Calculated properties

Within HSE06, Ca2YNbO6 (calcium yttrium niobium oxide) in P21/c is found to have a calculated band gap of 5.0 eV.

Within r²SCAN, Na4Bi2O5 (sodium bismuth oxide) in P-3m1 is found to have a calculated band gap of 2.3 eV.

Within HSE06, Cs2TlGaF6 (cesium thallium gallium fluoride) in Fm-3m is found to have a calculated band gap of 6.2 eV.

LiAg2TiCl6 (lithium silver titanium chloride) in C2/m was studied in r2SCAN+U+rVV10, where its calculated band gap equals 1.7 eV.

Within HSE06, CaBe2F6 (calcium beryllium fluoride) in C2 is found to have a calculated band gap of 9.7 eV.

Within an optimally tuned hybrid with spin-orbit coupling, wolframite indium orthotantalate in P2/c is found to have a calculated band gap of 5.9 eV.

Within HSE06, dicalcium lead tetraoxide in Pbam is found to have a calculated band gap of 2.8 eV. In the lab, it shows a band gap of 2.94 eV (orthorhombic, powder).

Within PBE, SrPd3O4 (strontium palladium oxide) in Pm-3n is found to have a calculated band gap of 0.0 eV. When it is measured, the band gap is 0.22 eV (cubic NaPt3O4-type, ceramic, transport measurements).